According to DFT (r2SCAN), Li2H4O2BrI (Pmm2, orthorhombic) (-1% uniaxial strain along [001]) has a volume of 14 Å³ per atom.
According to hybrid DFT (HSE06), VRu intermetallic (P4/nmm, tetragonal) has a volume of 13 Å³ per atom. In experiments on VRu (Pm-3m), the volume is 13.50 Å³/atom (diffraction).
According to MACE-MPA-0 (machine-learned potential), RuPd5GeSi2 (Amm2, orthorhombic) has a volume of 15 Å³ per atom.
According to DFT (PBEsol), KO3 (P21) has a volume of 15 Å³ per atom. In the lab, KO3 (I4/mcm) shows a volume of 16.64 Å³/atom (253 K, diffraction).
At the DFT (r2SCAN) level, MgBePN3 (Cm, monoclinic) shows a volume of 9 Å³ per atom.
At the BLYP level, La3SnN (lanthanum tin nitride) (Pm-3m, cubic) shows a volume of 29 Å³ per atom.
At the DFT (PBEsol) level, Cs2GeCl6 (cesium hexachlorogermanate) (Fm-3m, cubic) shows a volume of 30 Å³ per atom. Experimentally, Cs2GeCl6 (Fm-3m) has a volume of 29.56 Å³/atom (diffraction).
At the vdW-DF3-opt1 level, MoPt intermetallic (Pmma, orthorhombic) shows a volume of 15 Å³ per atom.
According to hybrid DFT (HSE06), Hg2Ge2P3As (C2) has a volume of 23 Å³ per atom.
At the DFT (PBEsol) level, MgIn2Te4 (magnesium indium telluride) (I4/m, tetragonal) shows a volume of 34 Å³ per atom.
According to DFT (PBEsol), CuRh3Al4 (Im-3m) has a volume of 13 Å³ per atom.
At the AM05 level, HfV2C2 (R-3m) shows a volume of 11 Å³ per atom.